Simulation summary

Calculations on ordered Cd₀.₅Hg₀.₅S₀.₅Se₀.₅ (space group R3m) with Stillinger-Weber (force field) yield a volume of 26.4 Å³/atom.
In the lab, unstrained RuSiSm (P4/nmm) shows a saturation moment per atom of 0.05 μB (magnetization). Calculations on RuSiSm (space group P4/nmm) ((001)-plane biaxial strain: +0.8%) with GGA-PBEsol yield a net magnetic moment of 2.02 μB/atom.
Experiment gives SiC (3C, F-43m) a smallest direct gap of 6.0 eV (298 K). Calculations on 8H-silicon carbide with GLLB-SC yield a calculated smallest direct gap of 4.105 eV.
With SCAN, we obtain for BaClMgP (space group P4/nmm) a calculated band gap of 0.00 eV.
With GGA-PBEsol, we obtain for ordered Hg₀.₂₅Zn₀.₇₅S (space group P3m1) ((101̄0)-plane biaxial strain: +1%) an energy relative to the unstrained cell of 1.425 meV/atom and a mean in-plane stress, positive in tension of 1.210 GPa.
With LDA, we obtain for gallium nitride (GaN) (space group P6₃/mmc) (remark: doubtful: it includes the strain energy of another functional's geometry) an energy relative to the wurtzite structure of 584.9 meV/atom.
With TPSS, we obtain for HfTiO4 (space group R-3m) a mean electron effective mass of 1.04 m_e.
Calculations on KO₆ScZr₂ (space group Amm2) with GGA-PBE yield a mean electron effective mass of 1.71 m_e.